{"compound": "Sr-Ca-Au-Bi compound SrCaAuBi", "space_group": "F-43m, #216", "method": "LDA", "remark": "without LO-TO splitting", "highest zone-center phonon frequency [cm-1]": 153}
{"compound": "silicon diselenide", "space_group": "P6322, #182", "method": "SevenNet-l3i5 (machine-learned potential)", "remark": "without LO-TO splitting", "highest zone-center phonon frequency [cm-1]": 416, "expt.": "SiSe2 (bulk chain structure of edge-sharing tetrahedra, Ibam): highest zone-centre phonon = 515 cm⁻¹ (Raman)"}
{"compound": "Y-Zn-Al compound Y2ZnAl", "space_group": "P4/mmm, #123", "method": "PET-OMAD-S (machine-learned potential)", "remark": "without LO-TO splitting", "highest zone-center phonon frequency [cm-1]": 236}
{"compound": "silver cadmium tin sulfide (Ag2CdSnS4)", "space_group": "Pm, #6", "system": "+3% axial strain in the [100] direction", "method": "r²SCAN", "remark": "without LO-TO splitting", "highest zone-center phonon frequency [cm-1]": 350}